KMgBO3 (space group C2/m) by r2SCAN+rVV10 -> lowest optical vibration at Γ 79 cm⁻¹, highest vibration at Γ, with the longitudinal shift 1388 cm⁻¹
lanthanum copper silicide (LaCuSi) (space group P6_3/mmc) by PET-OMat, quasi-harmonic to first order, on a structure that the potential relaxed and DFT didn't -> mean linear thermal expansion at 300 K by a learned potential 15.1 10⁻⁶/K, mean Grüneisen parameter at 300 K by a learned potential 2.00, thermal pressure coefficient at 300 K by a learned potential 3.64 MPa/K, thermal expansion along a at 300 K by a learned potential 7.2 10⁻⁶/K, thermal expansion along b at 300 K by a learned potential 7.2 10⁻⁶/K, thermal expansion along c at 300 K by a learned potential 30.8 10⁻⁶/K
potassium niobate (space group P6_3/mmc) by r²SCAN -> volume 14 Å³ per atom [lab value: KNbO3 (P4mm): volume 12.98 Å³/atom (diffraction)]
YSBr (space group Pmmn) by r2SCAN with independent particles and HSE06's gap, where absorption reaches 1 per μm (remark: 0.33 eV above the gap) -> photon energy at which absorption reaches 1 per μm 4.25 eV
dysprosium gallium oxide (Dy3GaO6) (space group Cmc2_1) by r²SCAN -> density 8.23 g/cm³, energy above competing phases -3 meV/atom
zirconium ruthenium silicide (ZrRu2Si2) (space group I4/mmm) by GGA-PBEsol -> logarithmic mean energy of the phonons that couple 13.7 meV, London penetration depth without defects 47 nm, coherence length without defects 1759 nm, product of λ and the phonons' mean square energy 161 meV²
gamma-lithium thiophosphate by r²SCAN -> formation energy -1.1 eV per atom
Heusler YPd2In by isotropic Eliashberg theory in PBEsol -> superconducting temperature by isotropic Eliashberg theory 1.0 K
cesium copper sulfide (CsCu4S3) (space group P4/mmm) by r²SCAN -> volume 19 Å³ per atom
Pb2O(SO4) (space group C2/m) by r²SCAN -> density 6.95 g/cm³, energy above competing phases -13 meV/atom, cohesive energy 4.37 eV/atom [lab value: density 6.92 g/cm³ (lanarkite, single crystal, flotation)]
Cs2OsO4F2 (space group Cmc2_1) by r²SCAN -> electronic permittivity 2.69, lowest optical vibration at Γ 31 cm⁻¹, highest vibration at Γ, with the longitudinal shift 935 cm⁻¹
NaAlSiO4 (space group P1) by r2SCAN, of the electrons alone, at long wavelengths -> birefringence 0.024, refractive index 1.500 [lab value: NaAlSiO4 (nepheline, P63): size of the birefringence 0.004, refractive index 1.537 (at 589 nm)]